Calculations on CoMn (No. 51) ((001) plane strained biaxially by -0.5%) with r2SCAN yield a lattice constant a of 3.872 Å, a lattice constant b of 2.400 Å, a lattice constant c of 4.300 Å, a density of 9.463 g/cm³, a mean distance to the nearest neighbour of 2.386 Å and a shortest distance from Co to its first shell of neighbours of 2.389 Å.
Calculations on AgCdZn (No. 187) with PBEsol yield a bulk modulus of 93 GPa.
With LDA, we obtain for CScZr3 (No. 221) a volume of 18.9 Å³ per atom.
Calculations on C6N6O3 (No. 176) (at 4 gigapascals) with r2SCAN+D3(BJ) yield a lattice constant a of 8.619 Å, a lattice constant c of 5.068 Å, a density of 2.079 g/cm³, a mean distance to the nearest neighbour of 1.199 Å, a shortest distance from O to its first shell of neighbours of 1.227 Å and a longest distance from O to its first shell of neighbours of 1.227 Å.
With r2SCAN, we obtain for cotunnite-type CaF2 a density of 3.504 g/cm³, a mean distance to the nearest neighbour of 2.317 Å, a lattice constant a of 5.937 Å, a lattice constant b of 3.564 Å, a lattice constant c of 6.995 Å and a shortest distance from Ca to another atom of 2.291 Å. Experiment gives CaF2 (Pnma) a = 6.018, b = 3.614, c = 7.023 Å (single crystal, single-crystal X-ray diffraction, on the paper's own axes). Experiment gives CaF2 (fluorite, Fm-3m) a density of 3.1792 g/cm³ (298 K, X-ray diffraction).
With rev-vdW-DF2, we obtain for 3R graphite (C) (at 4.5 gigapascals) a lowest optical phonon at the zone centre (negative if imaginary) of 843.0 cm⁻¹.
Calculations on CrRuTaTi (No. 99) with AM05+SOC yield a calculated band gap of 0.00 eV.
Calculations on I4MnRb2 (No. 139) (biaxially strained by -2.25% in the (001) plane, cell otherwise fixed) with PBEsol+DMFT yield a largest lasting moment of a d shell in the paramagnet of 4.847 μB and a largest instantaneous moment of a d shell of 4.862 μB.
Calculations on ScBi3As4O16 (P2) with PBEsol yield a volume of 12.4 Å³ per atom.
Calculations on Al2C2Hf3Nb (No. 156) with r2SCAN yield a volume of 16.0 Å³ per atom.
Calculations on BaCa4P4Sr (No. 12) with PBE0 yield a calculated band gap of 2.93 eV.
With r2SCAN+D3(BJ), we obtain for BS (No. 42) a density of 2.583 g/cm³, a mean distance to the nearest neighbour of 1.831 Å, a lattice constant a of 3.030 Å, a lattice constant b of 13.88 Å, a lattice constant c of 5.241 Å and a mean distance from the S site to its 3 nearest neighbours of 1.941 Å.
With PBEsol, we obtain for BNbO4 (No. 216) ((001) plane strained biaxially by +2%) (remark: without LO-TO splitting) a highest zone-center phonon of 1097 cm⁻¹.
Calculations on HfSe2Te2Zr (No. 10) with rev-vdW-DF2 yield a bulk modulus of 30 GPa.
Calculations on Sb2InGaS6 (R3) with r2SCAN yield an electron effective mass of 4.24 electron masses.
With PBEsol, we obtain for AgAu4In (No. 12) (uniaxial [001] strain of +0.8%) (remark: without LO-TO splitting) a highest zone-center phonon of 158 cm⁻¹.
Calculations on LaCuO3 (R-3c) with r2SCAN+SOC yield a density of states within about 0.2 eV of the Fermi level of 0.256 states/eV per atom.
With PET-OMat-S (machine-learned potential), we obtain for BIn2NSb2 (No. 8) a formation energy of 0.13 eV per atom.
With PET-OMat-S (machine-learned potential), we obtain for Ca2AuGa3 (Cm) a shear modulus (Hill average) of 29.58 GPa, a Young's modulus (Hill average) of 75.17 GPa, a Poisson's ratio (Hill average) of 0.271, a longitudinal speed of sound in a polycrystal of 3.906 km/s, a transverse speed of sound in a polycrystal of 2.190 km/s and an elastic Debye temperature of 259.7 K.
With PBEsol, we obtain for CaSrTe2 (No. 160) a calculated band gap of 1.59 eV.
With r2SCAN, we obtain for AgHg2InSe4 (No. 121) ((001) plane strained biaxially by -1%) a strain normal to the (001) plane of 1.515 %.
With SevenNet-0 (machine-learned potential), we obtain for CaSeSnTe (No. 25) a shear modulus (Hill average) of 11.90 GPa, a Young's modulus (Hill average) of 31.32 GPa, a Poisson's ratio (Hill average) of 0.316, a longitudinal speed of sound in a polycrystal of 3.019 km/s, a transverse speed of sound in a polycrystal of 1.566 km/s and an elastic Debye temperature of 165.6 K.
With r2SCAN, we obtain for Ag2MgS4Si (No. 121) (at 1 gigapascals) a lattice constant a of 5.440 Å, a lattice constant c of 11.55 Å, a density of 3.851 g/cm³, a mean distance to the nearest neighbour of 2.274 Å, a shortest distance from S to its first shell of neighbours of 2.133 Å and a longest distance from S to its first shell of neighbours of 2.133 Å.
With optB86b-vdW, we obtain for C4MoW3 (No. 8) (remark: doubtful: it includes the strain energy of another functional's geometry) an energy of mixing from WC and MoC in the Cmcm structure of -4.415 meV/atom.